First-principles data

* Sr3Ru2O5Br2 in I4/mmm: GGA-PBEsol a-axis length 3.963 Å, c 25.61 Å, mass per unit volume 5.819 g/cc, mean nearest-neighbor separation 2.333 Å, distance from strontium to the closest atom in its first coordination shell 2.525 Å, longest Sr bond length in the first coordination shell 2.950 Å
* SnSi in F-43m, -4.5% isotropic strain within the (111) plane: PET-MAD-S 1.6+D3(BJ) (machine-learned potential) (remark: without LO-TO splitting) highest phonon wavenumber at q = 0 (without LO–TO splitting) 370 cm-1
* SiGe in P-6m2, [11-20] axis strained uniaxially by -1%: Tersoff (force field) (remark: without LO-TO splitting) highest phonon wavenumber at q = 0 (without LO–TO splitting) 503 cm-1 [expt.: Si0.5Ge0.5 (diamond-type random alloy, Fd-3m): highest zone-centre phonon = 490 cm⁻¹ (film, 300 K, Raman scattering)]
* Sb2SeTe2, 2D slab, uniaxially strained by +1% along a shortest lattice vector, transverse dimensions unchanged: HSE06@PBE (remark: doubtful) conduction band minimum below the vacuum level 4.45 eV